compound	symmetry	theory	result	measured
CaCu2S2	Pnnm	r²SCAN	theoretical direct gap Eg^dir 1.32 eV	-
LiAg2NbSe4	P-42m, #111	HSE	theoretical direct gap Eg^dir 2.11 eV	-
IrSeBr	P63mc	HSE	theoretical direct gap Eg^dir 2.37 eV	-
BaRu2O6	P-31m, #162	r²SCAN+rVV10	theoretical direct gap Eg^dir 0.98 eV	-
NiZrF6	R-3, #148	r²SCAN	theoretical direct gap Eg^dir 3.59 eV	-
potassium disulfide	P-62m, #189	HSEsol	theoretical direct gap Eg^dir 2.92 eV; volumetric mass density 2.00 g/cm³; decomposition energy (negative if stable) -46 meV per atom	density 1.973 g/cm³
CaCdCl2F2	P4mm	HSE	theoretical direct gap Eg^dir 4.57 eV	-
KVMoF6	F-43m, #216	HSE	theoretical direct gap Eg^dir 3.72 eV; volumetric mass density 3.56 g/cm³	-
PbHgAu4S4	C2, #5	HSE	theoretical direct gap Eg^dir 1.76 eV	-
Cs2FeVF6	Fm-3m, #225	r²SCAN+U	theoretical direct gap Eg^dir 3.18 eV	-
SrMoF6	I4/m, #87	r²SCAN	theoretical direct gap Eg^dir 0.65 eV	-
NiPdP4	P21/c, #14	HSE	theoretical direct gap Eg^dir 0.47 eV	-
Hf4O5N2	Cm, #8	HSE	theoretical direct gap Eg^dir 4.41 eV; volumetric mass density 8.85 g/cm³	-
baddeleyite-type NbON	P21/c	r²SCAN	theoretical direct gap Eg^dir 2.11 eV	NbON (P21/c): band gap 2.1 eV (film)
cesium hexafluorobismuthate	R-3, #148	HSE	theoretical direct gap Eg^dir 5.56 eV	-
TiSnF8	Pc, #7	HSE	theoretical direct gap Eg^dir 6.54 eV	-
MgMnO3 ilmenite	-	r²SCAN	theoretical direct gap Eg^dir 2.78 eV	-
Na2MgNi6O14	C2, #5	r²SCAN+rVV10	theoretical direct gap Eg^dir 1.37 eV	-
PbMgF6	R-3	r²SCAN+rVV10	theoretical direct gap Eg^dir 4.06 eV	-
Lu2MgS4 thiospinel	-	HSE	theoretical direct gap Eg^dir 2.88 eV	-
Li7Ag5S6	C2, #5	HSE	theoretical direct gap Eg^dir 2.25 eV	-
Rb2ICl2	Cmmm, #65	GGA-PBE	theoretical direct gap Eg^dir 2.41 eV	-
K3Pd4F12	P4/mmm, #123	HSE	theoretical direct gap Eg^dir 1.52 eV	-
Cs2PtICl3	Amm2, #38	HSE	theoretical direct gap Eg^dir 3.07 eV; volumetric mass density 4.00 g/cm³; decomposition energy (negative if stable) 4 meV per atom	-